First-principles data

When bulk CdSe (sphalerite, F-43m) is measured, the band gap is 1.7 eV (300 K, direct). With HSE06@PBE, we obtain for a (110)-oriented surface of zincblende CdSe (F-43m) (t_film = 6.6 Å) a theoretical Eg (direct) of 2.201 eV. With HSE06@PBE, we obtain for a (110)-oriented surface of vacancy-ordered double perovskite PbCs2Cl6 (Fm-3m) (t_film = 3.8 Å) a theoretical Eg (direct) of 2.913 eV. Calculations on the (001) surface of K2MgH2F2 (I4/mmm) (19.9 Å film) with HSE06@PBE yield a theoretical Eg (direct) of 4.663 eV. With HSE06@PBE, we obtain for a (100)-oriented surface of tetragonal AlIn2Sb3 (I-4m2) (t_film = 9.1 Å) a theoretical Eg (direct) of 1.367 eV. When bulk MgSiO3 (enstatite, Pbca) is measured, the band gap is 8.8 eV (300 K, normal-incidence specular reflectance). With DFT (PBEsol), we obtain for the (0001) surface of akimotoite (MgSiO3) (R-3) (18.3 Å film) a theoretical Eg (direct) of 4.367 eV. With DFT (r2SCAN), we obtain for In2Al3P4As (R3m) a theoretical Eg (direct) of 2.192 eV. Measurements on bulk LiI (Fm-3m) find a band gap of 6.4 eV. Calculations on the (110) surface of LiI (Fm-3m) (10.6 Å film) with PBEsol+D3(BJ) yield a theoretical Eg (direct) of 3.543 eV. Calculations on the (10-10) surface of InAlO3 (P63/mmc) (11.3 Å film) with DFT (r2SCAN) yield a theoretical Eg (direct) of 2.015 eV. Calculations on a two-dimensional crystal of monoclinic InBi2SbTe6 (Cm) (1L) with PBE+D3(BJ) yield a theoretical Eg (direct) of 0.877 eV. Measurements on bulk GaP (zincblende, F-43m) find a smallest direct gap of 2.8 eV (Γ15v to Γ1c). Calculations on the (110) surface of zinc-blende GaP (F-43m) (21.1 Å film) with hybrid DFT (HSE06) yield a theoretical Eg (direct) of 2.381 eV. Experimentally, bulk ZnO (zinc blende, F-43m) has a band gap of 3.27 eV. Calculations on a (110)-oriented surface of zincblende ZnO (t_film = 11.3 Å) with HSE06@PBE yield a theoretical Eg (direct) of 2.716 eV. With hybrid DFT (HSE06), we obtain for the (010) surface of Ge2N2O (Cmc21) (8.8 Å film) a theoretical Eg (direct) of 2.945 eV.